| crystal | space group | functional | E_f [eV/atom] | measured |
|---|---|---|---|---|
| yttrium tantalate (YTaO4) | Cmmm, #65 | PBEsol | -3.23 | YTaO4 (M' monoclinic, P2/c): formation enthalpy -2067 kJ/mol (powder, 298 K, oxide melt solution calorimetry with literature oxide enthalpies) |